First-principles data

Calculations on PbNiO$_3$ [Pm-3m, No. 221] with PBEsol yield a volume of 10.7 A^3/atom.
With PBEsol, we obtain for Mn$_2$Pt$_3$Al [P4mm, No. 99] a volume of 14.5 A^3/atom.
Calculations on LiTaO$_3$ [Pnma, No. 62] (at 3 GPa) with HSE06 yield a volume of 9.8 A^3/atom. Experiment gives LiTaO3 (R3c) at ambient pressure a volume of 10.57 Å³/atom (293 K, diffraction).
With r²SCAN, we obtain for FePt$_3$Ni$_2$ [P-1, No. 2] (P-1 order) a volume of 13.5 A^3/atom.